Benchmark for O3-type NaRuO2

Volume. Calculations give 10.72 Å³/atom with PET-OMat-S+D3(BJ) (machine-learned potential), 11.07 Å³/atom with PET-OMat-S (machine-learned potential), 11.11 Å³/atom with PBE and 10.61 Å³/atom with r2SCAN+rVV10. Experiment gives 10.84 Å³/atom (diffraction).

Lattice constant a. Calculations give 3.101 Å with PBE. In the lab it is 3.018 Å (diffraction).

Lattice constant c. Calculations give 15.98 Å with PBE. Measurements give 16.493 Å (diffraction).